{"compound": "Mg3ZnSeTe3", "space_group": "No. 160", "method": "PET-MAD-S 1.6 (machine-learned potential)", "remark": "without LO-TO splitting", "top optical phonon [cm-1]": 305}
{"compound": "rocksalt SrO", "space_group": "No. 225", "method": "r2SCAN", "volume [Å³/atom]": 17.2, "observed": "volume = 14.99 Å³/atom (diffraction)"}
{"compound": "Sb2Te3", "space_group": "Pnma", "system": "+1% biaxial strain in the (100) plane", "method": "PBE+D3(BJ)", "energy relative to the unstrained cell [meV/atom]": 1.246, "mean in-plane stress, positive in tension [GPa]": 0.635}
{"compound": "Sc6FeSb2", "space_group": "No. 189", "method": "PBEsol", "calculated band gap [eV]": 0.00}